(110)-oriented Fe<sub>5</sub>CoPt<sub>4</sub> surface in No. 47, 8.6 Å thick
functional: HSE06 hybrid DFT
calculated band gap: 0.00 eV

Cd4HgTe5 in Cm, (010) surface, 9.2 Å film
functional: HSE06 hybrid DFT
calculated band gap: 1.95 eV
observed: bulk Cd4HgTe5 (alloy, F-43m): band gap 1.05 eV (300 K, optical transmission)

(11-20)-oriented ordered LaNiAs<sub>0.5</sub>P<sub>0.5</sub> surface in No. 187, 6.1 Å thick
functional: HSE06 hybrid DFT
calculated band gap: 0.45 eV

(10-10)-oriented Ti<sub>3</sub>Pd<sub>4</sub>In<sub>2</sub> surface in No. 164, 7.7 Å thick
functional: HSE06 hybrid DFT
calculated band gap: 0.00 eV

(110)-oriented In<sub>3</sub>P<sub>2</sub>Sb surface in No. 36, 12.7 Å thick
functional: DFT (PBEsol)
calculated band gap: 0.96 eV

Bi<sub>3</sub>SbO<sub>6</sub> in No. 7
functional: HSE06 hybrid DFT
calculated band gap: 2.82 eV

SrAuO<sub>2</sub> in No. 166
functional: TM
calculated band gap: 0.00 eV

VW<sub>2</sub>Cr<sub>3</sub> in No. 123
functional: HSE06 hybrid DFT
calculated band gap: 0.00 eV

AmCl<sub>3</sub> in No. 176
functional: LDA+U
calculated band gap: 1.21 eV

NbWMo<sub>2</sub> in No. 71
functional: vdW-DF3-opt2
calculated band gap: 0.00 eV

Li3Ag6Au2 in C2/m
functional: OFR2
calculated band gap: 0.00 eV

(11-20)-oriented Ba<sub>2</sub>Pt surface in No. 166, 6.8 Å thick
functional: r2SCAN+SOC
calculated band gap: 0.00 eV

OsGa2 in Fddd, (001) surface, 4.3 Å film
functional: LAK
calculated band gap: 0.00 eV

SnAs in P63/mmc
functional: r2SCAN+D3(BJ)
calculated band gap: 0.00 eV

(100)-oriented ordered Ga<sub>0.2</sub>Al<sub>0.8</sub>As<sub>0.2</sub>Sb<sub>0.8</sub> surface in No. 44, 4.3 Å thick
functional: HSE06 hybrid DFT
calculated band gap: 2.09 eV

(010)-oriented ZrTiN surface in No. 12, 6.3 Å thick
functional: HSE06 hybrid DFT
calculated band gap: 0.00 eV

BaCdOS in P63mc, (11-20) surface, 4.2 Å film
functional: HISS
calculated band gap: 3.86 eV

(010)-oriented Pb<sub>5</sub>CdS<sub>6</sub> surface in No. 12, 12.3 Å thick
functional: HSE06 hybrid DFT
calculated band gap: 1.93 eV

Na5BrI4 in I4/mmm, (100) surface, 9.0 Å film
functional: DFT (PBEsol)
calculated band gap: 3.20 eV

(110)-oriented CaAuInGa surface in No. 36, 12.5 Å thick
functional: r2SCAN meta-GGA
calculated band gap: 0.00 eV

LaAg<sub>2</sub>Zn, (11-20) surface slab, with a thickness of about 11 Å, orientation given in the ordered crystal's own axes
functional: DFT (PBEsol)
calculated band gap: 0.00 eV

(100)-oriented NiCu<sub>5</sub> surface in No. 12, 7.5 Å thick
functional: DFT-LDA
calculated band gap: 0.00 eV

(10-10)-oriented Y<sub>3</sub>NiGa<sub>3</sub>Si<sub>2</sub> surface in No. 189, 17.6 Å thick
functional: HSEsol
calculated band gap: 0.00 eV

(110)-oriented La<sub>3</sub>ScZn<sub>4</sub> surface in No. 123, 12.3 Å thick
functional: HSE06 hybrid DFT
calculated band gap: 0.00 eV

AlCu, (010) surface slab, thickness ≈ 8 Å, indices referred to the ordered cell, In substituted for the outermost Al
functional: MS0
calculated band gap: 0.00 eV

(001)-oriented Ag<sub>3</sub>Te<sub>2</sub> surface in No. 113, 20.5 Å thick
functional: DFT (PBEsol)
calculated band gap: 0.00 eV

(11-20)-oriented BaAlSnH surface in No. 156, 11.4 Å thick
functional: vdW-DF-cx
calculated band gap: 0.42 eV

(100)-oriented Pb<sub>4</sub>CdS<sub>5</sub> surface in No. 71, 8.2 Å thick
functional: DFT (PBEsol)
remark: doubtful: the cells may differ in a second way, such as a distortion that only some of them made, so their differences needn't come from the stated change
calculated band gap: 1.24 eV

(110)-oriented Pt<sub>5</sub>Cu surface in No. 12, 10.7 Å thick
functional: HSEsol
calculated band gap: 0.00 eV

(010)-oriented VW<sub>4</sub>Si<sub>10</sub> surface in No. 69, 7.8 Å thick
functional: HSE06 hybrid DFT
calculated band gap: 0.00 eV

TaMoC<sub>2</sub> in No. 123
functional: MS-B86bl
calculated band gap: 0.00 eV

ordered Sr<sub>0.25</sub>Ca<sub>0.75</sub>Ag<sub>2</sub> in No. 5
functional: DFT (PBEsol)
calculated band gap: 0.00 eV